Computed values

| formula | symmetry | system | functional | remark | result | observed |
|---|---|---|---|---|---|---|
| MgAu2Al | Fm-3m | - | revTPSS | - | ΔEf -0.46 eV atom⁻¹ | - |
| Ti4RhCu | Cmmm | on the lattice of Hf4RhCu | r2SCAN meta-GGA | - | D(E) averaged from about 0.2 eV below to about 0.2 eV above EF 0.746 states/eV per atom | - |
| LaZr2Pb | Cmcm | - | r2SCAN meta-GGA | - | bulk modulus 66 GPa | - |
| Sc3HfAg4 | I4/mmm | I4/mmm ordering, 50% unlike pairs | AM05 | doubtful: it includes the strain energy of another functional's geometry | ΔEf -0.17 eV atom⁻¹ | - |
| BaIrIn2 | Cmcm | +0.5% biaxial strain in the (001) plane | r2SCAN meta-GGA | - | unit-cell parameter a 4.511 Å; cell length b 11.70 Å; lattice parameter c 8.015 Å; crystallographic density Dx 8.782 g/cm³; average nearest-neighbour interatomic distance 2.883 Å; shortest In–X distance (X in the first shell) 2.797 Å | BaIrIn2 (Cmcm): a = 4.433, b = 11.513, c = 8.06 Å (diffraction, on the paper's own axes) |
| ordered Mg0.25Zn0.75Se | P-43m | - | r2SCAN+SOC | - | hole effective mass (harmonic mean over directions) 0.324 mₑ | - |
| Sr2PbB3P3O15 | C2 | +2% uniaxial deformation along [100] | vdW-DF | - | calculated minimum direct energy gap 5.210 eV | - |
| Cu2Al2GeO6 | C2/m | - | DFT (PBEsol) | - | atomic volume 11.0 A^3/atom | - |
| Rb2PbCd2Se4 | C2/m | P = 6 GPa | r2SCAN meta-GGA | - | strong-absorption onset (α = 10 μm⁻¹) 2.950 eV; reflectivity at 589 nm 24.18 %; refractive index at a wavelength of 589 nm 2.935; absorption index k at 589 nm 0.005; refractive index at a wavelength of 193 nm 1.910; absorption index k at 193 nm 1.808 | - |
| CB4Cl6O | R3m | P = 2 GPa | r2SCAN+D3(BJ) | - | atomic volume 18.8 A^3/atom | CB4Cl6O (R3m) at ambient pressure: volume 22.69 Å³/atom (292 K, diffraction) |
| CaMnF6 | P312 | - | WC | - | ΔEf -2.93 eV atom⁻¹ | - |
| ilmenite zinc tin trioxide | - | - | B3LYP | - | calculated minimum direct energy gap 3.674 eV; median energy of optical transitions 10.90 eV | band gap 3.7 eV (powder, optical absorption) |
| cubic potassium hexabromotellurate(IV) | - | -3% uniaxial deformation along [001] | rSCAN | - | calculated minimum direct energy gap 2.449 eV | - |
| CsCdCoH6 | P312 | P = 6 GPa | MN12-L | doubtful | effective mass of electrons 1.16 mₑ | - |
| Fe6PtPdAg2 | P4mm | - | EAM (force field) | doubtful: it relaxed to a cell whose proportions differ from the given one's by over 8%; without LO-TO splitting | highest phonon wavenumber at q = 0 (without LO–TO splitting) 275 cm^-1 | - |
| Ba2PbBr3I3 | P3 | - | HSE06 hybrid DFT | - | calculated energy gap 3.81 eV | - |
| SrMg3PbN4 | Cm | -1.5% uniaxial deformation along [001] | PET-OMat-S (machine-learned potential) | - | atomic volume 15.0 A^3/atom | - |
| ZnCd3Ta2Pd18 | I4mm | - | PET-OMAD-S (machine-learned potential) | - | Voigt–Reuss–Hill shear modulus 62.46 GPa; Young's modulus (Voigt–Reuss–Hill average) 167.3 GPa; single-crystal elastic constant C11 287.5 GPa; single-crystal elastic constant C12 94.30 GPa; single-crystal elastic constant C13 146.7 GPa; single-crystal elastic constant C33 214.5 GPa | - |
| NiCo4Ge2 | R-3m | - | HSE06 hybrid DFT | - | calculated energy gap 0.00 eV | - |
| Ti2Si2O7 | C2/m | +1.5% uniaxial deformation along [010] | DFT (PBEsol) | - | atomic volume 11.0 A^3/atom | - |
| MgIr2Sn2 | P4/nmm | - | SevenNet-l3i5 (machine-learned potential) | - | total-energy difference E − E_P-3m1 197.5 meV/atom | - |
| Sc4PTeSeS | P2/m | - | DFT-LDA | doubtful: it includes the strain energy of another functional's geometry | ΔEf -1.75 eV atom⁻¹ | - |
| La3Rh2NiSn3 | P-62m | - | HSE06 hybrid DFT | - | atomic volume 22.4 A^3/atom | - |
| C4H12Cl2CoN20 | P4nc | P = 4 GPa | HSE06 hybrid DFT | doubtful | effective mass of electrons 2.97 mₑ | - |